compound  symmetry  case  method  remark  result  expt.
In$_{3}$Se$_{4}$  P$\bar{4}$3m, No. 215  sulfur replacing selenium, 1 in 16  r2SCAN meta-GGA  -  lattice constant a 6.013 Å; mean distance from the doped site to its 3 nearest neighbours 2.548 Å; change in volume per atom -0.727 %  -
(001) rock-salt tin monoselenide surface  Fm$\bar{3}$m, No. 225  14.9 Å film  GGA-PBEsol  -  electron affinity 4.00 eV  SnSe (orthorhombic (GeS-type, Pnma)): electron affinity 4.03 eV ((100) face, photoemission plus optical absorption)
MgZn$_{2}$S$_{3}$  Cmc2$_{1}$, No. 36  -  HSE06 hybrid DFT  -  theoretical band gap 3.77 eV  -
(11$\bar{2}$0) TlGeSbBr$_{6}$ surface  P312, No. 149  14.3 Å film  r2SCAN meta-GGA  doubtful: the cells may differ in a second way, such as a distortion that only some of them made, so their differences needn't come from the stated change  theoretical smallest direct gap 2.536 eV  -